DFT results

Within r²SCAN, zinc blende GaN is found to have a V/N of 11.4 A^3/atom. Measurements on GaN (P63mc) find a volume of 11.52 Å³/atom (diffraction).
Within mBEEF, Cd3PbSe4 (R3m) is found to have a calculated E_gap of 1.44 eV.
BaPdO3 (C2/m) was studied in MACE-MPA-0 (machine-learned potential), where its lowest q = 0 optical phonon frequency ν_opt (minus sign if imaginary) equals 46.34 cm⁻¹.
Within BEEF-vdW, NbGe2 (I4/mmm) is found to have a density of states N(E) averaged over approximately EF ± 0.2 eV of 0.324 states/eV per atom and a mean Fermi velocity ⟨vF⟩ of 6.703 10⁵ m/s.
HgMg4Se2Te3 (R3m) was studied in HISS, where its calculated minimum vertical band gap equals 1.900 eV and its hole effective mass mh* harmonically averaged over directions equals 0.300 m0.
NaH3N3C3O3Cl (R3m) was studied in MACE-MPA-0 (machine-learned potential), where its heat of formation equals -0.96 eV atom⁻¹.
Within DFT-LDA, VS (P-6m2) is found to have a density of states N(E) averaged over approximately EF ± 0.4 eV of 0.656 states/eV per atom.
Within r²SCAN, TiZrV2Si2 (I4mm) is found to have a heat of formation of -0.73 eV atom⁻¹.
MoZnB4 (Immm) was studied in DFT-LDA, where its calculated E_gap equals 0.00 eV.
FrBiBr6 (R-3) (+2.25% biaxial strain in the (11-20) plane) was studied in HSE, where its V/N equals 41.6 A^3/atom.
SrInGe (C2/m) was studied in SevenNet-0 (machine-learned potential), where its heat of formation equals -0.49 eV atom⁻¹.
LiCuInAlTe4 (I-4) (+1% strain applied along the [110] axis) was studied in r²SCAN (remark: without LO-TO splitting), where its maximum zone-center phonon frequency (no LO-TO splitting) equals 352 cm⁻¹.